Calculated properties

* CuInSiTe4 (space group I-4): MS2 theoretical lowest direct bandgap 1.251 eV
* SnI4 (space group P-43m): HSE06+D3 theoretical lowest direct bandgap 2.516 eV; vs experiment: SnI4 (Pa-3): optical gap = 2.6 eV (film, UV-vis absorption)
* Ga4AlPAs4 (space group R3m), -2.25% isotropic strain within the (0001) plane: hybrid DFT (HSE06) theoretical lowest direct bandgap 1.758 eV, ΔE vs. the undeformed cell 13.12 meV/atom, mean biaxial stress (tension positive) -4.314 GPa
* TiZrS3Se (space group Cm): DFT (LDA) (remark: doubtful: the gap is so narrow that the bands may be crossed or inverted) theoretical lowest direct bandgap 0.217 eV
* InAlN2 (space group Pmc21), -1.6% isotropic strain within the (010) plane: WC theoretical lowest direct bandgap 1.480 eV; vs experiment: Al0.5In0.5N (alloy, wurtzite, P63mc): optical gap = 2.56 eV (film, sputtered on sapphire, degenerate n-type 10^20-10^21 cm-3, Burstein-Moss shifted)
* Cs2LiSbBr6 (space group Fm-3m): GW (G0W0 from r²SCAN) theoretical lowest direct bandgap 4.392 eV
* BaSe (space group P63/mmc): hybrid DFT (HSE06) theoretical lowest direct bandgap 2.880 eV; vs experiment: BaSe (phase not stated): smallest direct gap = 3.66 eV (2 K, at X)
* RaTiO3 (space group Pm-3m), at the lattice parameters of RaHfO3: DD-r²SCANH theoretical lowest direct bandgap 3.007 eV